Simulation summary

Compound, Symmetry, System, Theory, Remark, Result, measured
calcium iodide (CaI2), -, "free-standing 2D crystal, keeping the PbI2 lattice", rSCAN, -, computed band gap 4.44 eV, -
indium tungsten oxide (In2WO6), P42/mnm, "biaxial ε∥ = -1%, (001) plane", PBE, without LO-TO splitting, highest zone-center phonon frequency 812 cm-1, -
Ge3 Pt4 Si1, Pm, -, MACE-MPA-0 (machine-learned potential), -, bulk modulus 155 GPa, -
magnesium manganese oxide (Mg4MnO5), I4/mmm, "biaxial ε∥ = -1%, (001) plane", PBEsol, -, volume 9.5 Å³/atom, -
Ni3C, R-3c, -, PW91, -, density of states within about 0.2 eV of the Fermi level 0.672 states/eV per atom, -
scandium aluminum indium nitride (Sc5AlIn2N8), P2, -, PBEsol, -, mean electron effective mass 0.45 m_e, -
tungsten molybdenum sulfide (WMoS4), R3m, [1-100] axis strained uniaxially by +1.5%, GFN1-xTB (tight binding), doubtful: it relaxed to a cell whose proportions differ from the given one's by over 8%, mean electron effective mass 0.83 m_e, -
Al1 O4 P1, I-4, "biaxial ε∥ = -2.25%, (001) plane", PBEsol, -, volume 15.1 Å³/atom, unstrained Al1 O4 P1 (I-4): volume = 12.94 Å³/atom (diffraction)
intermetallic Ni2CuSn, Pmm2, -, vdW-DF-cx, -, formation energy -0.09 eV/atom, -
YC3O6H3, R3m, keeping the NdC3O6H3 lattice, PBEsol, -, computed smallest direct gap 3.918 eV, -
Ge7 Si4 Sn1, P3m1, -, GFN1-xTB (tight binding), -, volume 24.1 Å³/atom, -
TiRuO4, P21/c, at 2.5 GPa, rSCAN, -, density of states within about 0.4 eV of the Fermi level 0.637 states/eV per atom; largest spin moment on one atom 0.000 μB, -
Zn4TeO7, F-43m, -, LDA, -, shear modulus (Hill average) 34.17 GPa; Young's modulus (Hill average) 95.45 GPa; elastic constant C11 175.2 GPa; elastic constant C12 143.4 GPa; elastic constant C44 56.68 GPa; Poisson's ratio (Hill average) 0.397, -
MnCo, Pm-3m, +3% biaxial strain in the (111) plane, PBEsol, -, computed band gap 0.00 eV, -
hafnium zirconium niobium oxide (Hf2ZrNbO8), Pmm2, "biaxial ε∥ = +2.4%, (010) plane", LDA, -, "energy relative to the unstrained cell 12.04 meV/atom; mean in-plane stress, positive in tension 7.488 GPa", -
Hf2 Se1 Te7 W2, P3m1, -, rev-vdW-DF2, -, density 8.752 g/cm³; mean distance to the nearest neighbour 2.786 Å; lattice constant a 3.641 Å; mean distance from the Hf site to its 6 nearest neighbours 2.862 Å, -
nickel antimonide (Ni3Sb), R-3m, keeping the Ni3Ru lattice, PBE, -, net magnetic moment 0.19 μB/atom, -
gallium aluminum arsenide (Ga2AlAs3), P3m1, "(0001) plane strained biaxially by +2.4%, remaining dimensions unchanged", r2SCAN, -, "energy relative to the unstrained cell 14.53 meV/atom; mean in-plane stress, positive in tension 3.990 GPa", -
fcc Cu, -, -, PBEsol, -, elastic constant C44 92.12 GPa, C44 = 75 GPa (from elastic measurements)
B2 RuAl, Pm-3m, -0.5% biaxial strain in the (111) plane, PBE, -, lowest optical phonon at the zone centre (negative if imaginary) 307.0 cm⁻¹, -
N1 Pb1 Sb1 Zr1, P3m1, -, PBE, -, formation energy -0.51 eV/atom, -
bismuth scandium iron oxide (Bi2ScFeO6), R3, -, PBEsol, -, formation energy -1.85 eV/atom, -
Al1 As3 Ga2 In1 Sb1, Pmm2, "biaxial ε∥ = -1.5%, (010) plane", PBE, -, density of states within about 0.2 eV of the Fermi level 0.012 states/eV per atom, -
intermetallic CoTl3, P42/mnm, -, PBE, -, computed band gap 0.00 eV, -
intermetallic TaNbNi2Al4, Cm, -, WC, -, density of states within about 0.2 eV of the Fermi level 0.753 states/eV per atom, -
TiMoSSe3, P3m1, -, r2SCAN+rVV10, -, density of states within about 0.4 eV of the Fermi level 0.193 states/eV per atom, -
1T-PtTe2, -, -, r2SCAN+rVV10, without LO-TO splitting, highest zone-center phonon frequency 169 cm-1, -
hafnium niobium chromium nitride (Hf3Nb3CrN7), Cm, "(010) plane strained biaxially by +1.5%, remaining dimensions unchanged", PBE, -, density of states within about 0.4 eV of the Fermi level 0.336 states/eV per atom, -
SbNbO4, P-1, -, PBEsol, doubtful: it relaxed to a cell whose proportions differ from the given one's by over 8%, formation energy -2.14 eV/atom, -
Bi1 Cl1 O1, Pnma, -, PBE+D3(BJ), -, formation energy -1.31 eV/atom, Bi1 Cl1 O1 (P4/nmm): formation enthalpy = -366.9 kJ/mol (298.15 K)
intermetallic TaRu2Al, P4/mmm, -, PET-OMat-S (machine-learned potential), -, lowest optical phonon at the zone centre (negative if imaginary) 126.7 cm⁻¹, -
gallium aluminum arsenide (GaAl4As5), Cm, -, PBE0@PBE, -, computed band gap 2.67 eV, -